Calculated properties

crystal; space group; system; functional; atomic volume [Å3/atom]; measured
InGa2Al3P6; Cm; -1.6% uniaxial strain along [001]; DFT (PBEsol); 21.0; -
silver aluminum telluride; R-3m, No. 166; -; DFT (PBE); 25.1; AgAlTe2 (I-42d): volume = 29.31 Å³/atom (diffraction)
Ta2NbCo8Al; P3m1; -; DFT (PBE); 12.4; -
Ni2PdCo2Fe5; P4/mmm, No. 123; -0.75% uniaxial strain parallel to [001]; DFT (PBE); 12.0; -